According to PBEsol+DMFT, Mn₂Ni₃Cu₃ [R32] has a calculated band gap of 0.00 eV.
At the HSE06 level, Sn₂SiN₄ [Imma] shows a calculated band gap of 2.16 eV.
At the HSE06 level, the Cu₃AsSe₄ (110) surface [Pmn2₁] (10.1 Å film) shows a calculated band gap of 0.00 eV. In experiments on bulk Cu3AsSe4 (I-42m), the band gap is 0.88 eV (298 K).
At the HSE12 level, a (10-10)-oriented film of VMoSi (about 12 Å thick (on the ordered crystal's own axes)) shows a calculated band gap of 0.00 eV.
According to HSEsol, the (110) surface of CrPd3Au [C2/c] (8.6 Å film) (remark: not the ground state) has a calculated band gap of 0.00 eV.
According to HSE06, the Y₂Pt₂In₃ (110) surface [C2/m] (11.9 Å film) has a calculated band gap of 0.00 eV.
At the PBEsol level, Ca2NH [Fd-3m] shows a calculated band gap of 1.65 eV.
At the HSE06 level, the Ti₄Al₃ (0001) surface [P6₃/m] (9.0 Å film) shows a calculated band gap of 0.00 eV.
According to HSE06, the LaAu₄ (001) surface [I4/mmm] (7.2 Å film) has a calculated band gap of 0.00 eV.
At the PBEsol+DMFT level, the Sc₃Ta₂NbC₆ (010) surface [C2/m] (4.8 Å film) shows a calculated band gap of 0.00 eV.
According to HSE06, the tetragonal GeP (110) surface (12.5 Å film) has a calculated band gap of 0.00 eV. When bulk GeP (C2/m) is measured, the band gap is 0.9 eV.
According to r²SCAN, the AgCu₃ (100) surface [P4/nmm] (6.8 Å film) has a calculated band gap of 0.00 eV.